* CdZnCaSO6 [R3, No. 146]: DFT (PBEsol) (remark: doubtful: the cells may differ in a second way, such as a distortion that only some of them made, so their differences needn't come from the stated change) atomic volume 11 A^3/atom
* CdBa2Se2F2 [P-4m2, No. 115], shear strain of +3.6% between the [100] and [001] directions: r2SCAN meta-GGA 50th-percentile optical transition energy 6.058 eV, strain energy per atom 3.189 meV per atom, τ_shear 1.125 GPa
* La2S2HF [P-6m2], on the lattice of La2Se2HF: DFT (PBEsol) Debye temperature derived from elastic moduli 336.9 K
* Sn4Cu3Ag9 [Pm, No. 6], (010) in-plane biaxial strain of -4.5%: DFT (PBEsol) atomic volume 17 A^3/atom
* Sc4AgNi2Cd [R-3m]: BLYP N(E) within ~0.2 eV of E_F 0.784 states/eV per atom
* Mo4V5 [P-3m1, No. 164]: PET-OMat-S (machine-learned potential) single-crystal elastic constant C44 66.68 GPa, ν_H 0.404, speed of sound (longitudinal, polycrystalline) 5.726 km s⁻¹, S-wave velocity of the polycrystalline material 2.294 km s⁻¹, Debye temperature derived from elastic moduli 318.0 K
* CoB [I4_1/amd, No. 141]: HSE06 hybrid DFT atomic volume 8 A^3/atom [experiment: CoB (Pnma): volume 7.86 Å³/atom (diffraction)]
* HfTiSi2C4 [P3m1]: r2SCAN meta-GGA computed band gap 1.3 eV
* As8Te3 [R-3m], -4.5% biaxial strain in the (0001) plane: rev-vdW-DF2 atomic volume 24 A^3/atom
* YLi3As2 [P-3m1, No. 164]: GW (G0W0@HSE06) computed band gap 0.9 eV
* PbBaAs [P2_1/m, No. 11]: AM05 (remark: doubtful: it includes the strain energy of another functional's geometry) E_f -0.7 eV/atom
* In3AlAs4 [Cm], P1 order with 46% unlike pairs: DFT (PBEsol) ΔE relative to the Cm configuration -4.556 meV per atom